Computed values

Be1 Li2 Si1 Te4 in Fmm2 was studied in DFT (LDA) (remark: doubtful: it includes the strain energy of another functional's geometry), where its relative energy vs. I-4 ordering equals 47.99 meV/atom. Within LDA+SOC, Mn3 O6 W1 in R-3 (remark: not the ground state) is found to have a magnetic moment of 1.5 μB/atom. Within DFT-PBEsol, Co2 Ni1 W1 in I4/mmm (pressure: 5 GPa) is found to have an a of 4.089 angstrom, a lattice parameter c of 5.378 angstrom, a density ρ of 13.31 g/cm3, a mean NN distance of 2.447 angstrom and an average Ni-site bond length (14 nearest neighbors) of 2.608 angstrom. Ga6 Li1 Ni1 in P4/mmm was studied in DFT (r2SCAN), where its min. optical phonon freq. at Γ (imag. as negative) equals 54.79 cm-1. Within DFT (r2SCAN), P1 Sr1 in P63/mmc (initial structure: NiAs type) is found to have an atomic volume of 30 Å³ per atom. As measured, P1 Sr1 (P-62m) has a volume of 28.14 Å³/atom (diffraction). Na1 O3 Sb1 in Cmcm (uniaxial [010] strain of +2%) was studied in DFT (r2SCAN), where its atomic volume equals 12 Å³ per atom. In experiments on unstrained Na1 O3 Sb1 (R-3), the volume is 12.92 Å³/atom (diffraction). As2 Sr1 Tl2 in R-3m was studied in DFT-PBEsol, where its DOS within ~0.2 eV of E_F equals 0.075 states/eV per atom. Within DFT (r2SCAN), O3 Sn1 Zr1 in P4mm (ε = +1% along [110], all other strain components zero) is found to have a m_h* (harmonic average over directions) of 0.557 mₑ. Within r2SCAN+rVV10, C4H9N in P21/c ([100], [010] shear strain component = +6.75%) (remark: doubtful: the cell may not be fully relaxed) is found to have a m_h* (harmonic average over directions) of 2.901 mₑ. Ge1 O4 Zr1 in I41/a ([100], [001] shear strain component = +4.5%) was studied in DFT-PBEsol, where its strain energy per atom equals 4.951 meV/atom and its shear stress equals 3.365 GPa. Fe1 Ir3 in Pm-3m was studied in HSE03, where its DOS within ~0.2 eV of E_F equals 0.633 states/eV per atom, its spin polarisation near the Fermi level equals 16.33 % and its maximum site-projected spin moment equals 3.550 μB. Ge5 Se6 Sn1 in P2/m was studied in WC (remark: doubtful: it includes the strain energy of another functional's geometry), where its ΔH_f equals -0.3 eV per atom. Co3 Pd1 in P-6m2 (non-spin-polarized) was studied in PBEsol+SOC, where its DOS within ~0.2 eV of E_F equals 3.104 states/eV per atom and its energy relative to the ferromagnetically initialized state equals 280.5 meV per Co atom. Within PET-OMAD-S+D3(BJ) (machine-learned potential), Au1 Br5 C3 Cl1 N1 in P21/m is found to have a min. optical phonon freq. at Γ (imag. as negative) of 18.60 cm-1. Hg2 Po1 Te1 in P4/mmm (uniaxial [110] strain of +2%) was studied in r2SCAN+SOC, where its DOS within ~0.2 eV of E_F equals 0.565 states/eV per atom, its average electron speed at the Fermi level equals 6.773 10⁵ m/s, its strain energy per atom equals 2.242 meV/atom and its uniaxial stress σ (positive in tension) equals 1.112 GPa. Within PET-OMAD-S (machine-learned potential), Au3 S3 Sc3 Se1 Te2 in Cm is found to have a ΔH_f of -0.9 eV per atom.